Calculated properties

Q: What does vdW-DF3-opt1 give for Sn3Ga (Pm-3m, #221)?
A: The volume is 25.1 Å³ per atom.

Q: What does DFT (PBEsol) give for Pt4SiGe3 (Pm) (+1% biaxial strain in the (100) plane)?
A: The volume is 16.0 Å³ per atom.

Q: What does SG4 give for Y3Pd (Cmcm, #63) (at 6 GPa)?
A: The volume is 24.1 Å³ per atom.

Q: What does SevenNet-l3i5 (machine-learned potential) give for Ag2GeS3 (Cmc2_1, #36) (+2.4% biaxial strain in the (100) plane)?
A: The volume is 23.2 Å³ per atom.
Measurements on unstrained Ag2GeS3 (Cmc21) find a volume of 22.06 Å³/atom (diffraction).

Task: estimate the DFT (PBEsol) result for AlB3P4 (R3m).
Answer: volume 13.4 Å³ per atom

Q: What does DFT (r2SCAN) give for Ta2W3Ni (C2, #5) (at 8 GPa)?
A: The volume is 15.5 Å³ per atom.

Q: What does r²SCAN+rVV10 give for NiN4H6O4 (C2/m, #12) (at 2 GPa)?
A: The volume is 7.9 Å³ per atom.

Q: What does SevenNet-l3i5+D3(BJ) (machine-learned potential) give for BaSbSe2F (P2_1/c, #14)?
A: The volume is 26.8 Å³ per atom.
When BaSbSe2F (P-1) is measured, the volume is 26.88 Å³/atom (293 K, diffraction).

Q: What does MACE-MPA-0 (machine-learned potential) give for rock-salt CaO (Fm-3m) (-1.2% biaxial strain in the (110) plane)?
A: The volume is 13.9 Å³ per atom.
When unstrained CaO (Fm-3m) is measured, the volume is 13.95 Å³/atom (298 K, diffraction).

Q: What does DFT (PBEsol) give for Ti4W5 (P-3m1, #164)?
A: The volume is 15.6 Å³ per atom.

Q: What does mBEEF give for SrPd2AsP3 (Imm2, #44) (-1.6% biaxial strain in the (010) plane)?
A: The volume is 19.6 Å³ per atom.

Q: What does DFT (PBEsol) give for titanium orthosilicate (Pmmm, #47) (-2% biaxial strain in the (001) plane)?
A: The volume is 8.9 Å³ per atom.

Task: estimate the PET-OMat-S (machine-learned potential) result for Ni2CuSn (Fm-3m).
Answer: volume 13.3 Å³ per atom
Experimentally, Ni2CuSn (Fm-3m) has a volume of 13.05 Å³/atom (diffraction).

Q: What does MACE-MPA-0 (machine-learned potential) give for NpSi3 (P4/mmm)?
A: The volume is 16.2 Å³ per atom.

Task: estimate the DFT (PBEsol) result for Ge3Si4C3 (Cm) (at 16 GPa).
Answer: volume 12.5 Å³ per atom

Q: What does PET-MAD-S 1.6 (machine-learned potential) give for Ga2B2As3Sb (P3m1, #156) (+2% biaxial strain in the (10-10) plane)?
A: The volume is 19.8 Å³ per atom.

Task: estimate the PET-OMAD-S (machine-learned potential) result for CuIn3Bi3 (Fmm2) (remark: doubtful: it relaxed to a cell whose proportions differ from the given one's by over 8%).
Answer: volume 25.4 Å³ per atom

Q: What does DFT (r2SCAN) give for TiVCu (Cmmm, #65)?
A: The volume is 13.8 Å³ per atom.

Task: estimate the DFT (r2SCAN) result for AgInBi (R3m, #160).
Answer: volume 25.4 Å³ per atom

Q: What does r²SCAN+D3(BJ) give for Ta3MoSe8 (Imm2, #44) (+0.5% uniaxial strain along [100])?
A: The volume is 21.9 Å³ per atom.

Task: estimate the DFT (PBEsol) result for ZnAl5 (Cmmm, #65).
Answer: volume 15.9 Å³ per atom

Task: estimate the DFT (r2SCAN) result for AgPtB (P-3m1, #164) (-2% uniaxial strain along [11-20]).
Answer: volume 13.5 Å³ per atom

Q: What does r²SCAN+D3(BJ) give for GeAsSe (Pnna, #52) (+3% uniaxial strain along [100])?
A: The volume is 25.8 Å³ per atom.
In experiments on unstrained GeAsSe (Pnna), the volume is 24.94 Å³/atom (diffraction).

Task: estimate the DFT (PBEsol) result for Rb3NbO4 (I-42m, #121) (+3% biaxial strain in the (100) plane).
Answer: volume 24.4 Å³ per atom

Task: estimate the DFT (PBEsol) result for Nb4Au (Fmmm, #69) (+1.2% uniaxial strain along [001]).
Answer: volume 17.3 Å³ per atom

Task: estimate the DFT (r2SCAN) result for Mg3VIr4 (R-3m, #166).
Answer: volume 14.3 Å³ per atom

Q: What does DFT (PBEsol) give for Zr6RuC (P-1, #2)?
A: The volume is 19.1 Å³ per atom.

Q: What does hybrid DFT (HSE06) give for Zr6CrSb2 (P-62m, #189) (-1.5% uniaxial strain along [1-100])?
A: The volume is 21.3 Å³ per atom.

Task: estimate the DFT (PBEsol) result for Ba2Au4Zn3Ga (P-4m2, #115) (+4.5% biaxial strain in the (001) plane).
Answer: volume 22.7 Å³ per atom

Q: What does DFT (r2SCAN) give for Sc2CoNiZn2 (Pmma)?
A: The volume is 14.8 Å³ per atom.

Task: estimate the PET-MAD-S 1.6 (machine-learned potential) result for Nb9AsO25 (P4/n, #85).
Answer: volume 13.5 Å³ per atom

Q: What does PET-OMat-S (machine-learned potential) give for NaLiZnS2 (P3m1, #156) (+0.75% biaxial strain in the (0001) plane)?
A: The volume is 19.0 Å³ per atom.